Simulation summary

With PET-MAD-S 1.6 (machine-learned potential), we obtain for In5GaP6 (space group C222) (remark: without LO-TO splitting) a maximum zone-center phonon frequency (no LO-TO splitting) of 344 cm^-1.
With SevenNet-l3i5 (machine-learned potential), we obtain for hexagonal ZrTiAs2 (space group #186) (remark: without LO-TO splitting) a maximum zone-center phonon frequency (no LO-TO splitting) of 230 cm^-1.
With DFT-LDA, we obtain for tetragonal CsSrP (space group #129) (remark: without LO-TO splitting) a maximum zone-center phonon frequency (no LO-TO splitting) of 209 cm^-1.
With GGA-PBEsol, we obtain for AgBiOSe (space group P4/nmm) (+3% biaxial strain in the (110) plane) (remark: without LO-TO splitting) a maximum zone-center phonon frequency (no LO-TO splitting) of 411 cm^-1.
With LDA+SOC, we obtain for cubic BaSr3O4 (space group #221) (+2% biaxial strain parallel to (001), zero out-of-plane strain) (remark: without LO-TO splitting) a maximum zone-center phonon frequency (no LO-TO splitting) of 303 cm^-1.
Calculations on tetradymite-type Bi2Se2Te ((0001) in-plane biaxial strain of +1.5%) with r2SCAN+D3(BJ) (remark: without LO-TO splitting) yield a maximum zone-center phonon frequency (no LO-TO splitting) of 166 cm^-1. Experiment gives unstrained Bi2Se2Te (rhombohedral tetradymite-type, R-3m) a highest zone-centre phonon of 159 cm⁻¹ (300 K, polarised micro-Raman).
Calculations on TiZrMo2Si2 (space group I4mm) with MACE-MPA-0 (machine-learned potential) (remark: without LO-TO splitting) yield a maximum zone-center phonon frequency (no LO-TO splitting) of 358 cm^-1.
With MEAM (force field), we obtain for orthorhombic V5Pd (space group #65) (P = 1.5 GPa) (remark: doubtful: it relaxed to a cell whose proportions differ from the given one's by over 8%; without LO-TO splitting) a maximum zone-center phonon frequency (no LO-TO splitting) of 291 cm^-1.
Calculations on HgInPS (space group R3m) with GGA-PBEsol (remark: without LO-TO splitting) yield a maximum zone-center phonon frequency (no LO-TO splitting) of 322 cm^-1.
With GGA-PBEsol, we obtain for rhombohedral CaHgCl2 (space group #166) (+3.38% [0001]/[11-20] shear strain) (remark: without LO-TO splitting) a maximum zone-center phonon frequency (no LO-TO splitting) of 268 cm^-1.
Calculations on trigonal CsLiZnF6 (space group #149) (+3% [11-20]/[1-100] shear strain) with GGA-PBEsol (remark: without LO-TO splitting) yield a maximum zone-center phonon frequency (no LO-TO splitting) of 470 cm^-1.
Calculations on CsCl2 (space group C2/m) (on the lattice of CsBr2) with GGA-PBEsol (remark: without LO-TO splitting) yield a maximum zone-center phonon frequency (no LO-TO splitting) of 358 cm^-1.